4H-carborundum (at 3 GPa) was studied in DFT (PBEsol), where its a-axis length equals 3.064 Å, its unit cell dimension c equals 10.03 Å, its calculated density equals 3.266 g/cc, its average nearest-neighbor distance ⟨dNN⟩ equals 1.876 Å, its shortest Si–X distance (X in the first shell) equals 1.875 Å and its longest Si bond length in the first coordination shell equals 1.886 Å. In experiments on SiC (4H, P63mc) at ambient pressure, a = 3.081, c = 10.085 Å and the density is 3.21 g/cm³.

Within DFT (PBE), In3Ga2As5 in I-4m2, #119 is found to have an a-axis length of 4.251 Å, a unit cell dimension c of 30.14 Å, a calculated density of 5.237 g/cc, an average nearest-neighbor distance ⟨dNN⟩ of 2.592 Å, a shortest Ga–X distance (X in the first shell) of 2.529 Å and a longest Ga bond length in the first coordination shell of 2.535 Å.

Within PBE+D3(BJ), GaAlB2N4 in P3m1, #156 (at 8 GPa) is found to have an a-axis length of 2.586 Å, a unit cell dimension c of 12.53 Å, a calculated density of 3.991 g/cc, an average nearest-neighbor distance ⟨dNN⟩ of 1.733 Å, a shortest N–X distance (X in the first shell) of 1.493 Å and a longest N bond length in the first coordination shell of 2.086 Å.

WMo in Cmme, #67 (+2% biaxial strain in the (010) plane) was studied in DFT (PBE), where its a-axis length equals 3.232 Å, its cell length b equals 4.411 Å, its unit cell dimension c equals 9.159 Å, its calculated density equals 14.23 g/cc, its average nearest-neighbor distance ⟨dNN⟩ equals 2.734 Å and its shortest Mo–X distance (X in the first shell) equals 2.734 Å.

PbZn2PAs in P4mm was studied in DFT (PBE), where its a-axis length equals 4.149 Å, its unit cell dimension c equals 7.011 Å, its calculated density equals 6.106 g/cc and its average nearest-neighbor distance ⟨dNN⟩ equals 2.612 Å.

titanium monoaluminide in P-6m2, #187 (at 12 GPa) was studied in DFT (PBEsol), where its a-axis length equals 2.748 Å, its unit cell dimension c equals 4.516 Å, its calculated density equals 4.208 g/cc, its average nearest-neighbor distance ⟨dNN⟩ equals 2.748 Å, its shortest Ti–X distance (X in the first shell) equals 2.748 Å and its longest Ti bond length in the first coordination shell equals 2.760 Å. Experiment gives TiAl (γ, L1_0, P4/mmm) at ambient pressure a density of 3.837 g/cm³.

SnSi4C5 in R3m, #160 (+3.6% biaxial strain in the (11-20) plane) was studied in DFT (PBEsol), where its a-axis length equals 3.251 Å, its unit cell dimension c equals 40.62 Å, its calculated density equals 3.995 g/cc, its average nearest-neighbor distance ⟨dNN⟩ equals 1.950 Å, its shortest Si–X distance (X in the first shell) equals 1.900 Å and its longest Si bond length in the first coordination shell equals 1.998 Å.

Within DFT (PBE), Al2B2N3Sb in Amm2, #38 (at 4 GPa) is found to have an a-axis length of 2.908 Å, a cell length b of 7.617 Å, a unit cell dimension c of 9.966 Å, a calculated density of 3.601 g/cc, an average nearest-neighbor distance ⟨dNN⟩ of 1.655 Å and a shortest Sb–X distance (X in the first shell) of 2.421 Å.

Within DFT (PBEsol), KH2PO3S in Cm, #8 (+2% biaxial strain in the (100) plane) is found to have an a-axis length of 6.376 Å, a cell length b of 6.380 Å, a unit cell dimension c of 6.025 Å, a calculated density of 2.187 g/cc, an average nearest-neighbor distance ⟨dNN⟩ of 1.506 Å and a shortest K–X distance (X in the first shell) of 2.842 Å. Experiment gives KH2PO3S (Cm) a = 6.549, b = 6.317, c = 5.894 Å (293 K, X-ray diffraction, on the paper's own axes).

LaErPAs in R3m, #160 (+1.5% uniaxial strain along [0001]) was studied in DFT (PBE), where its a-axis length equals 4.181 Å, its unit cell dimension c equals 20.82 Å, its calculated density equals 6.513 g/cc, its average nearest-neighbor distance ⟨dNN⟩ equals 2.930 Å, its shortest P–X distance (X in the first shell) equals 2.894 Å and its longest P bond length in the first coordination shell equals 2.993 Å.

chalcopyrite copper indium disulfide was studied in DFT (PBE), where its a-axis length equals 5.580 Å, its unit cell dimension c equals 11.24 Å, its calculated density equals 4.603 g/cc, its average nearest-neighbor distance ⟨dNN⟩ equals 2.380 Å and its shortest Cu nearest-neighbor distance equals 2.335 Å. As measured, it has a = 5.523, c = 11.12 Å and a density of 4.75 g/cm³ (chalcopyrite).

Within DFT (PBEsol), RhPtCo3Al10 in Pm, #6 is found to have an a-axis length of 4.982 Å, a cell length b of 4.155 Å, a unit cell dimension c of 11.51 Å, a calculated density of 5.300 g/cc, an average nearest-neighbor distance ⟨dNN⟩ of 2.439 Å and a β angle of the conventional unit cell of 101.7 deg.

Within DFT (PBEsol), CoNi7Si3Ge in Pm, #6 (+2.4% uniaxial strain along [001]) is found to have an a-axis length of 4.902 Å, a cell length b of 3.675 Å, a unit cell dimension c of 7.239 Å, a calculated density of 7.981 g/cc, an average nearest-neighbor distance ⟨dNN⟩ of 2.310 Å and a shortest Co–X distance (X in the first shell) of 2.292 Å.

Within DFT (PBE), double perovskite barium iron molybdenum oxide is found to have an a-axis length of 8.145 Å, a calculated density of 6.421 g/cc and an average nearest-neighbor distance ⟨dNN⟩ of 2.160 Å. Experimentally, Ba2FeMoO6 (Fm-3m) has a = 8.07 Å (cubic double perovskite).

Within DFT (PBE), RhAuPb4 in I422, #97 is found to have an a-axis length of 7.112 Å, a unit cell dimension c of 5.875 Å, a calculated density of 12.61 g/cc and an average nearest-neighbor distance ⟨dNN⟩ of 3.011 Å.

Ga3AlAs4 in P3m1, #156 (-0.75% uniaxial strain along [0001]) was studied in DFT (PBEsol), where its a-axis length equals 4.017 Å, its unit cell dimension c equals 13.11 Å, its calculated density equals 4.858 g/cc, its average nearest-neighbor distance ⟨dNN⟩ equals 2.458 Å, its shortest Al–X distance (X in the first shell) equals 2.453 Å and its longest Al bond length in the first coordination shell equals 2.460 Å.

Ba3In2O6 in I4/mmm, #139 (-2.4% uniaxial strain along [001]) was studied in DFT (PBEsol), where its a-axis length equals 4.209 Å, its unit cell dimension c equals 21.01 Å, its calculated density equals 6.583 g/cc, its average nearest-neighbor distance ⟨dNN⟩ equals 2.228 Å, its shortest In–X distance (X in the first shell) equals 2.055 Å and its longest In bond length in the first coordination shell equals 2.136 Å. In experiments on unstrained Ba3In2O6 (I4/mmm), a = 4.187, c = 21.704 Å (diffraction).

Within DFT (PBEsol), Zr4CAs4 in I4/mmm, #139 is found to have an a-axis length of 4.620 Å, a unit cell dimension c of 21.68 Å, a calculated density of 4.855 g/cc and an average nearest-neighbor distance ⟨dNN⟩ of 2.503 Å.

RbKCo2O4 in P-1, #2 was studied in PBE+U, where its a-axis length equals 6.358 Å, its cell length b equals 6.806 Å and its unit cell dimension c equals 7.267 Å.

Cs6Mn2O5 in P42/mnm, #136 was studied in PBE+U, where its a-axis length equals 7.392 Å and its unit cell dimension c equals 13.19 Å.

Within DFT (PBE), tantalum monophosphide in P63/mmc, #194 (at 7.5 GPa) is found to have an a-axis length of 3.246 Å, a unit cell dimension c of 6.698 Å, a calculated density of 11.51 g/cc, an average nearest-neighbor distance ⟨dNN⟩ of 2.513 Å, a shortest P–X distance (X in the first shell) of 2.513 Å and a longest P bond length in the first coordination shell of 2.513 Å. Experiment gives TaP (I41md) at ambient pressure a density of 11.1 g/cm³.

Within DFT (PBEsol), Lu2CH2 in I-4m2, #119 is found to have an a-axis length of 4.014 Å, a unit cell dimension c of 11.97 Å, a calculated density of 6.266 g/cc and an average nearest-neighbor distance ⟨dNN⟩ of 2.115 Å.

α-Na2MgPb was studied in DFT (PBEsol), where its a-axis length equals 5.091 Å, its unit cell dimension c equals 10.09 Å, its calculated density equals 4.070 g/cc and its average nearest-neighbor distance ⟨dNN⟩ equals 3.132 Å. In experiments on Na2MgPb (P63/mmc), a = 5.11 Å (single crystal, 293 K, single-crystal X-ray diffraction).

PrMn9In2 in P4/mbm, #127 was studied in DFT (PBE), where its a-axis length equals 8.544 Å and its unit cell dimension c equals 5.052 Å.

Within DFT (PBEsol), MoAlGe in P3212, #153 (+1.2% biaxial strain in the (0001) plane) is found to have an a-axis length of 4.862 Å, a unit cell dimension c of 6.631 Å, a calculated density of 7.178 g/cc, an average nearest-neighbor distance ⟨dNN⟩ of 2.614 Å, a shortest Ge–X distance (X in the first shell) of 2.612 Å and a longest Ge bond length in the first coordination shell of 2.819 Å.

Within PBE+U, CuVP2O8 in P21/m, #11 is found to have an a-axis length of 4.921 Å, a cell length b of 5.965 Å, a unit cell dimension c of 10.03 Å and a β angle of the conventional unit cell of 94.40 deg.

Within DFT (r2SCAN), Ca3SiS in P3m1 is found to have an a-axis length of 4.631 Å, a unit cell dimension c of 7.658 Å, a calculated density of 2.106 g/cc and an average nearest-neighbor distance ⟨dNN⟩ of 2.887 Å.

Within DFT (r2SCAN), Mg5Zn2O7 in Immm is found to have an a-axis length of 2.986 Å, a cell length b of 4.217 Å, a unit cell dimension c of 20.90 Å, a calculated density of 4.599 g/cc and an average nearest-neighbor distance ⟨dNN⟩ of 2.100 Å.

Within rVV10, PdPtSe4O10 in P-1 (+0.8% uniaxial strain along [001]) is found to have an a-axis length of 5.737 Å, a cell length b of 6.723 Å, a unit cell dimension c of 7.130 Å, a calculated density of 5.418 g/cc, an average nearest-neighbor distance ⟨dNN⟩ of 1.788 Å and a shortest Pd–X distance (X in the first shell) of 2.061 Å.

Within DFT (PBE), KSbN2O8 in R-3, #148 (-1.5% biaxial strain in the (0001) plane) is found to have an a-axis length of 4.542 Å, a unit cell dimension c of 24.47 Å, a calculated density of 3.611 g/cc, an average nearest-neighbor distance ⟨dNN⟩ of 1.548 Å, a shortest N–X distance (X in the first shell) of 1.247 Å and a longest N bond length in the first coordination shell of 1.247 Å.

Within DFT (PBE), Mg5In in P-62m, #189 (+0.75% uniaxial strain along [0001]) is found to have an a-axis length of 5.543 Å, a unit cell dimension c of 5.192 Å, a calculated density of 2.841 g/cc, an average nearest-neighbor distance ⟨dNN⟩ of 3.186 Å, a shortest In–X distance (X in the first shell) of 3.188 Å and a longest In bond length in the first coordination shell of 3.200 Å.

Ni2GaAl2 in P3m1, #156 was studied in DFT (PBEsol), where its a-axis length equals 3.997 Å, its unit cell dimension c equals 4.856 Å, its calculated density equals 5.959 g/cc and its average nearest-neighbor distance ⟨dNN⟩ equals 2.413 Å.